Calculated properties

| Formula | Symmetry | Theory | Result | lab value |
|---|---|---|---|---|
| MoPt2-type Pt2W | - | r²SCAN | ρλ figure of merit along the worst transport axis 19.3 ×10⁻¹⁶ Ω m² | - |
| rhombohedral strontium zirconate | R-3, #148 | r²SCAN | ab-plane hole mass 3.9 m₀; hole effective mass along [001] 4.1 m₀ | - |
| orthorhombic Ru6Nb5Ta | Cmmm, #65 | r²SCAN | small-sphere absorption in water over the 400–700 nm range 7.9 μm²/μm³; small-sphere absorption in water over the 700–1350 nm range 4.4 μm²/μm³ | - |
| AlZr3C2 MAX phase | - | r²SCAN | mean Bader effective charge Q_B of Zr 1.73 e; mean Bader effective charge Q_B of Al -0.95 e; mean Bader effective charge Q_B of C -2.12 e | - |
| Ca3Y3N5 | P-1 | r²SCAN | distance between the nearest yttrium and nitrogen atoms 2.21 Å; distance between the nearest calcium and nitrogen atoms 2.32 Å | - |
| Th3P4-type La3Se4 | - | r²SCAN+rVV10 | modulus of rigidity 27.6 GPa; E-modulus 73.5 GPa; Poisson's ratio (μ) 0.33; mass density 6.55 g/cm³; bulk modulus 72.4 GPa; elastic anisotropy index Aᵁ 0.01 | - |
| monoclinic C10H18Cl2O2 | P21, #4 | r²SCAN+rVV10 | 2p-projected electron count per C site in the occupied bands 2.9; occupied C 2p band center relative to the valence band maximum -4.09 eV; 1s-projected electron count per H site in the occupied bands 0.7; occupied H 1s band center relative to the valence band maximum -4.61 eV; 2p-projected electron count per O site in the occupied bands 4.8; occupied O 2p band center relative to the valence band maximum -3.24 eV | - |
| monoclinic bismuth titanate | - | GW (G₀W₀@r²SCAN) | computed energy band gap 4.0 eV | Bi4Ti3O12 (orthorhombic layered perovskite (Aurivillius), Aea2): band gap = 3.33 eV (powder, UV-vis diffuse reflectance spectroscopy) |